| Compound | Space group | expt. | Theory | Result |
|---|---|---|---|---|
| monoclinic UBaRbTe3 | C2/m, monoclinic | - | PBE | magnetic moment per atom 0.00 μB per atom |
| cubic CrTlCs2F6 | Fm-3m, cubic | - | r2SCAN | theoretical density 5.49 g/cm^3; decomposition energy (negative if stable) -28 meV atom⁻¹; cohesive energy per atom 4.14 eV atom⁻¹ |
| hexagonal TlMgSm | P-62m, hexagonal | - | r2SCAN | formation energy per atom -0.47 eV atom⁻¹ |
| triclinic AgTlF6 | P-1, triclinic | - | r2SCAN | calculated band-gap energy 1.38 eV |
| Ba2ScRuO6 | Fm-3m | - | r2SCAN+rVV10 | formation energy per atom -2.84 eV atom⁻¹ |
| Ag2FeCrO4 | P2/m | - | r2SCAN | magnetic moment per atom 0.25 μB per atom |
| tetragonal BeNi2H | I-4m2, tetragonal | - | r2SCAN | formation energy per atom -0.20 eV atom⁻¹ |
| Cr2OF5 | Fdd2 | - | r2SCAN+rVV10 | formation energy per atom -2.77 eV atom⁻¹ |
| hexagonal PtRe3Hf9Si | P6_3/mmc, hexagonal | - | r2SCAN | volume per atom 19.4 Å³ per atom |
| hexagonal NiTlCl3 | P6_3/mmc, hexagonal | - | r2SCAN+rVV10 | largest site-resolved magnetic moment 1.53 μ_B; saturation magnetisation μ_0M_s 0.00 T; lowest energy among non-FM spin configurations, referenced to FM -122 meV per magnetic atom |
| Zr2FeNiSb2 | I-42d | - | r2SCAN+rVV10 | magnetic moment per atom 0.00 μB per atom |
| CaRh2Ge2 | I4/mmm | - | r2SCAN | volume per atom 17.9 Å³ per atom |
| orthorhombic Cr3CP | Cmcm, orthorhombic | - | r2SCAN | formation energy per atom -0.23 eV atom⁻¹ |
| tetragonal IrAgF8 | P42_12, tetragonal | - | PBE | theoretical density 3.37 g/cm^3; decomposition energy (negative if stable) 12 meV atom⁻¹; cohesive energy per atom 3.30 eV atom⁻¹; electronic density of states at the Fermi level N(E_F) 0.52 per eV per atom |
| trigonal magnesium metastannate | P-31c, trigonal | - | r2SCAN | formation energy per atom -2.22 eV atom⁻¹ |
| cubic Laves phase Pd2Sr | - | - | r2SCAN | formation energy per atom -0.66 eV atom⁻¹ |
| HPC-bismuth trioxide | - | Bi2O3 (P-421c): volume 16.91 Å³/atom (diffraction) | r2SCAN+rVV10 | volume per atom 15.0 Å³ per atom |
| tetragonal Co3Fe5 | P4/mmm, tetragonal | - | r2SCAN | theoretical density 8.29 g/cm^3; decomposition energy (negative if stable) -1 meV atom⁻¹; cohesive energy per atom 4.87 eV atom⁻¹; electronic density of states at the Fermi level N(E_F) 0.28 per eV per atom |
| RbBiS2 | P63/mmc | - | r2SCAN | theoretical density 5.12 g/cm^3; decomposition energy (negative if stable) 29 meV atom⁻¹; cohesive energy per atom 3.12 eV atom⁻¹ |
| monoclinic LuLiBr2Cl2 | P2/c, monoclinic | - | r2SCAN+rVV10 | magnetic moment per atom 0.00 μB per atom |
| tetragonal Bi2LaO4I | P4/mmm, tetragonal | - | HSE06+D3 | calculated lowest direct bandgap 2.71 eV; theoretical density 8.38 g/cm^3; decomposition energy (negative if stable) -87 meV atom⁻¹ |
| trigonal Mn2Sr3Sb2Te2 | P-3m1, trigonal | - | HSE06 | calculated lowest direct bandgap 1.97 eV |
| rhombohedral CrNaF6 | R-3, rhombohedral | - | r2SCAN+U fit to orders | magnon bandwidth W from a fit to the energies of magnetic configurations 5 meV; θ_CW (fit to energies of magnetic configurations) 5 K; spin stiffness D (fit to magnetic orderings) 8 meV Å² |
| tetragonal HfAc2N2Se2 | I4/mmm, tetragonal | - | r2SCAN+rVV10 | magnetic moment per atom 0.00 μB per atom |
| orthorhombic bismuth tungsten oxide | Aea2, orthorhombic | Bi2WO6 (Pca21): density 9.5 g/cm³ | r2SCAN | theoretical density 9.23 g/cm^3; decomposition energy (negative if stable) -44 meV atom⁻¹; cohesive energy per atom 5.13 eV atom⁻¹ |
| Cs2TlBiBr6 | Fm-3m | - | r2SCAN | volume per atom 42.6 Å³ per atom |
| cubic TlAu2Cs | Fm-3m, cubic | - | r2SCAN | magnetic moment per atom 0.00 μB per atom |
| LiCrV6O8 | P2/m | - | r2SCAN+U | calculated band-gap energy 0.63 eV |
| CrVO4-type iron(III) phosphate | - | density 3.86 g/cm³ (ε, average of three determinations, metastable high-pressure phase, crystal structure) | r2SCAN+U | theoretical density 3.85 g/cm^3; decomposition energy (negative if stable) -22 meV atom⁻¹ |
| tetragonal Ni2LiO4 | P4_122, tetragonal | - | r2SCAN+U | theoretical density 4.84 g/cm^3; decomposition energy (negative if stable) 9 meV atom⁻¹ |
| Tl2Al4Te9 | C2/m | - | r2SCAN+rVV10 | calculated band-gap energy 1.24 eV |
| GdAlC | Cmcm | - | r2SCAN | formation energy per atom -0.44 eV atom⁻¹ |